Within DFT-r2SCAN, Tl3GaAlSb5 (Imm2) is found to have a D(E) averaged from about 0.2 eV below to about 0.2 eV above EF of 0.039 states/eV per atom.

Experimentally, unstrained GaMnCo2 (L21 full Heusler (Cu2MnAl type), Fm-3m) has a saturation moment per atom of 1.012 μB (magnetometry). Within DFT-r2SCAN, full-Heusler GaMnCo₂ (uniaxial [110] strain of -1.6%) is found to have a net magnetic moment μ of 1.1 μB per atom.

trigonal Zn₅Pb₃S₆Te₂ (P3m1) (with the lattice vectors of Cd₃Zn₅S₆Te₂) was studied in DFT-PBEsol, where its mh* (harmonic average over directions) equals 1.186 m_e.

orthorhombic ZrGe₂SiO₈ (Cmmm) was studied in MACE-MPA-0 (machine-learned potential), where its average volume per atom equals 10 A^3/atom.